Simulation summary

| crystal | symmetry | measured | method | atomic volume [Å³ per atom] |
|---|---|---|---|---|
| Sc3Ni2AuSnSb2 | #156 | - | r2SCAN | 20.0 |
| KInThCl6 | P-6 | - | r²SCAN+rVV10 | 26.1 |
| CaAl2C2 | #62 | - | r2SCAN | 12.6 |
| RhP2 | Pbca | - | r2SCAN | 15.0 |
| NaBa2Cu3S5 | #12 | volume = 21.35 Å³/atom (293 K, diffraction) | r2SCAN | 21.3 |
| K2NiTe2 | #71 | - | r²SCAN+rVV10 | 30.5 |
| PbAl9P9Te2S36 | #1 | - | r²SCAN+rVV10 | 25.1 |
| W2MoS6 | #156 | - | r²SCAN+rVV10 | 18.1 |
| LiCuO2 | R-3m | - | r²SCAN+U | 8.6 |
| CuRhTe2 | #164 | - | r2SCAN | 20.4 |
| Ba2SrRuH6O | #127 | - | r²SCANh | 13.9 |
| DyCuAl | #189 | - | r2SCAN | 18.8 |
| BaPbLuTaO6 | #146 | - | r2SCAN | 14.7 |
| Lu2Sc6MgIr9 | R-3 | - | r2SCAN | 16.8 |
| chalcopyrite AgAlSe2 | I-42d | volume = 23.83 Å³/atom (diffraction) | r²SCAN+rVV10 | 24.3 |
| Y2MoO6 | #13 | Y2MoO6 (C2/c): volume = 12.70 Å³/atom (diffraction) | r²SCAN+U | 12.4 |
| CdPtO3 | #63 | - | HSE06 | 11.3 |
| BaSrSnS3 | #156 | - | r²SCAN+rVV10 | 28.2 |
| vacancy-ordered double perovskite cesium hexaiodoplatinate | - | volume = 38.59 Å³/atom (diffraction) | r²SCAN+rVV10 | 40.4 |
| MoCoB | #62 | volume = 10.26 Å³/atom (diffraction) | r2SCAN | 10.1 |
| PbThMo10Re2Se4S12 | #2 | - | r2SCAN | 19.2 |
| Ta2Fe4GaAl | #123 | - | r2SCAN | 12.6 |
| Ta3W2MoN4 | #38 | - | r2SCAN | 11.6 |
| InGaO2 | I4/mcm | - | HSE06+D3 | 14.5 |